Calculated properties

LiHgP in F-43m, +3% biaxial strain in the (111) plane
functional: LDA
remark: doubtful: the gap is so narrow that the bands may be crossed or inverted
calculated min. direct gap: 0.096 eV

rhombohedral ordered Mg0.2Zn0.8O in R3m
functional: PBEsol
orientationally averaged effective hole mass (harmonic average): 0.584 mₑ

tetragonal BaO2PbS in P4/mmm
functional: PBE
cell length a: 4.428 Å
unit-cell parameter c: 5.233 Å
density ρ: 6.612 g/cc
average nearest-neighbor distance: 2.478 Å
smallest first-neighbour distance of lead: 2.214 Å
longest Pb bond length in the first coordination shell: 2.214 Å

rhombohedral Hg2IN in R3m, at a pressure of 2 GPa
functional: PBE
cell length a: 3.970 Å
unit-cell parameter c: 22.71 Å
density ρ: 8.712 g/cc
average nearest-neighbor distance: 2.391 Å
mean distance between the iodine site and the 4 closest atoms: 3.056 Å

tetragonal ordered Sn0.2Ge0.8 in I-4m2
functional: PBE
volume per atom: 26.3 Å^3/atom

tetragonal HfTi2MoN4 (hafnium titanium molybdenum nitride) in P4/mmm
functional: MACE-MPA-0 (machine-learned potential)
bulk modulus B: 254 GPa

tetragonal Ca2CuO2Cl2 (CCOC) in I4/mmm, shear strain of +1.2% between the [110] and [001] directions
functional: PBE+D3(BJ)
N(E) within ~0.2 eV of EF: 0.126 states/eV per atom
strain-induced change in total energy: 0.194 meV atom⁻¹
σ_shear: 0.324 GPa

pyrophanite (manganese metatitanate), biaxial ε∥ = -3%, (0001) plane
functional: r2SCAN
orientationally averaged effective hole mass (harmonic average): 2.331 mₑ
maximum site-projected spin moment: 4.394 μB
strain-induced change in total energy: 23.71 meV atom⁻¹
direction-averaged in-plane stress σip (positive for tension): -11.67 GPa
experiment: unstrained MnTiO3 (R-3): ordered moment 4.6 μB (for Mn, neutron diffraction)

tetragonal AgAlTe2 (silver aluminum ditelluride) in I-42d, biaxial ε∥ = +1.6%, (001) plane
functional: PBE
volume per atom: 31.8 Å^3/atom
experiment: unstrained AgAlTe2 (I-42d): volume 29.31 Å³/atom (diffraction)

La3Ga2Al2Cl in Cm, +1.6% uniaxial strain along [010], other dimensions held
functional: RPBE
N(E) within ~0.4 eV of EF: 0.421 states/eV per atom

monoclinic ordered Hf0.6Zr0.4C in C2/m, +1.6% axial strain along [001] at fixed cross-section
functional: PBE
N(E) within ~0.2 eV of EF: 0.146 states/eV per atom
strain-induced change in total energy: 4.422 meV atom⁻¹
uniaxial stress σ (positive in tension): 7.026 GPa

hexagonal GaSSeTl in P-6m2, uniaxially strained by +1% along [11-20]
functional: LDA
calculated energy gap: 0.00 eV

orthorhombic Ir4Ni2Ge3 (iridium nickel germanide) in Amm2
functional: PBE
ΔHf: -0.09 eV/atom

monoclinic ordered Ga0.5In1.5O3 in Pm
functional: PET-OMat-S (machine-learned potential)
volume per atom: 13.0 Å^3/atom

LaB2 in P6/mmm, +3% biaxial strain in the (11-20) plane
functional: PBEsol
lowest zone-center optical phonon frequency (negative if imaginary): 258.2 cm-1

monoclinic ordered Si2.5Ge0.5N4 in Pm, biaxial ε∥ = -1.5%, (001) plane
functional: GFN1-xTB (tight binding)
volume per atom: 11.4 Å^3/atom